Computed values

compound; symmetry; case; theory; V/N [Å^3/atom]; observed
RbAlSiTe₄; I222, orthorhombic; -; r2SCAN meta-GGA; 39.1; -
MnNi₂Bi intermetallic; C2/m, monoclinic; -; r2SCAN+rVV10; 17.5; -
zinc scandium nitride Zn₃ScN₃; P6₃/mmc, hexagonal; -; r2SCAN meta-GGA; 11.4; -
PdGeSb₂S₆; C2/m, monoclinic; -; r2SCAN+rVV10; 24.7; -
PdCu2Sb2; P63/mmc; -; r2SCAN+rVV10; 18.1; -
zinc hafnium nitride ZnHfN; Pc, monoclinic; spin-restricted; r2SCAN meta-GGA; 12.8; -
Zn₁₀Fe₃P₁₁S₃₆; P1, triclinic; -; r2SCAN+rVV10; 19.8; -
Cu2AgP2; P1; -; r2SCAN+rVV10; 15.4; -
silver aluminum sulfide Ag₅AlS₄; Ama2, orthorhombic; -; r2SCAN+rVV10; 19.9; -
Nb₂O₄(SeO₃); Cc, monoclinic; spin-restricted; r2SCAN+rVV10; 12.5; -
CaZnSn₂ intermetallic; Cmcm, orthorhombic; -; r2SCAN meta-GGA; 24.7; -
titanium vanadium oxide Ti₁₅VO₂₄; P1, triclinic; -; r2SCAN+U; 10.8; -
platinum tungsten selenide PtWSe₄; P4₂/mcm, tetragonal; -; r2SCAN+rVV10; 29.1; -
Cs₃Ba₂SrBi₃ intermetallic; Amm2, orthorhombic; -; r2SCAN+rVV10; 47.4; -
barium iridium oxide Ba₃IrO₅; C2/c, monoclinic; -; r2SCAN+rVV10; 16.6; -
potassium copper nickel fluoride KCuNiF₆; Pnma, orthorhombic; -; r2SCAN+U; 14.3; -
manganese aluminum carbide Mn₃AlC₂; P6₃/mmc, hexagonal; -; r2SCAN meta-GGA; 10.5; -
Cu3MoO3; P4mm; -; r2SCAN meta-GGA; 12.9; -
copper iron scandium oxide CuFeSc₂O₅; P6̄m2, hexagonal; -; r2SCAN+U; 12.0; -
Li₂Zr₂IrPtAlSn; R3m, rhombohedral; -; HSEsol; 15.9; -
Sc₁₆PtGa₆Al₉ intermetallic; Fm3̄m, cubic; -; r2SCAN meta-GGA; 18.9; -
MgPdV2O6; P-1; -; r2SCAN+U; 12.1; -
β-ZrSb₂; -; -; r2SCAN+rVV10; 24.0; ZrSb2 (Pnnm): volume = 24.13 Å³/atom (diffraction)
(NO₂)Zr₆(SO₄)₅F₁₅; P1, triclinic; -; r2SCAN meta-GGA; 17.0; -